Calculated properties

Formula	Symmetry	Case	lab value	Functional	Remark	Result
germanium	-	-	shear modulus 53 GPa, Young's modulus 133 GPa (polycrystal, 298 K), C11 128.4 GPa (single crystal), C12 48 GPa (single crystal, 300 K), C44 68.16 GPa, Poisson's ratio 0.278 (close to -s12/s11, cube-axis value)	PBEsol	-	G_H 46.45 GPa; Hill-averaged Young's modulus 113.5 GPa; elastic tensor component C11 114.4 GPa; elastic tensor component C12 44.89 GPa; elastic tensor component C44 56.44 GPa; Poisson's ratio from the Hill-averaged bulk and shear moduli 0.222
spinel magnesium thioaluminate	-	-	-	PET-MAD-S 1.6 (machine-learned potential)	-	heat of formation -1.41 eV/atom
NaVO2	C2/m	(001) plane strained biaxially by -1%	-	PBEsol	-	longest O–X distance (X = first-shell neighbor) 2.043 angstrom; out-of-plane strain ε_⊥ for the (001) orientation 0.601 %
vanadium mononitride	P-6m2	at the lattice parameters of NbN	-	PBEsol	-	mean NN distance 2.215 angstrom; mean distance between the vanadium site and the 6 closest atoms 2.215 angstrom
PtCoO2 delafossite	-	+2% [0001] uniaxial strain	-	PBEsol	-	Fermi-surface average of v_F 5.880 10⁵ m/s; elastic strain energy 6.510 meV/atom; uniaxial stress (tension positive) 10.64 GPa
trigonal tellurium	P3121	(0001) plane strained biaxially by -1%	-	r2SCAN+D4	-	min. optical phonon freq. at Γ (imag. as negative) 87.69 1/cm
BaPbAsI	Pmm2	-	-	revTPSS	doubtful: the gap is so narrow that the bands may be inverted	average electron effective mass 0.62 m0
SnGe2	P6/mmm	-	-	MACE-MPA-0 (machine-learned potential)	-	G_H 7.43 GPa; Hill-averaged Young's modulus 21.39 GPa; ΔE relative to P3m1 203.6 meV/atom
ordered Hg2SnS2.5Te0.5	P3m1	at p = 1 GPa	-	LDA	-	D(E) averaged from about 0.4 eV below to about 0.4 eV above E_F 0.230 states/eV per atom
beta-tin monoselenide	-	-	SnSe (Fm-3m): volume 27.27 Å³/atom (diffraction)	LDA	-	V/N 24.7 Å^3/atom
TaSnSe4	P-3m1	(0001) plane strained biaxially by -1.5%	-	PBE+D3(BJ)	-	out-of-plane strain ε_⊥ for the (0001) orientation 0.846 %
In6N5P	P3m1	-	-	PBE+D3(BJ)	-	heat of formation 0.07 eV/atom
PtTl4	Im-3m	at p = 2 GPa	-	r2SCAN	-	D(E) averaged from about 0.2 eV below to about 0.2 eV above E_F 0.588 states/eV per atom
Ni3Cu5	Cm	(001) plane strained biaxially by +2.25%	-	PBE	doubtful	D(E) averaged from about 0.2 eV below to about 0.2 eV above E_F 0.782 states/eV per atom
ScTi3C4	Cmmm	(010) plane strained biaxially by -1.5%	-	GFN1-xTB (tight binding)	-	V/N 9.8 Å^3/atom
Sr2TiTaO6	P4/mmm	-	-	PW91	-	D(E) averaged from about 0.2 eV below to about 0.2 eV above E_F 0.222 states/eV per atom